First-principles data

At the r2SCAN level, Zr2Cu (Cmce) shows a volume of 20 Å3/atom. Experiment gives Zr2Cu (I4/mmm) a volume of 19.33 Å³/atom (diffraction).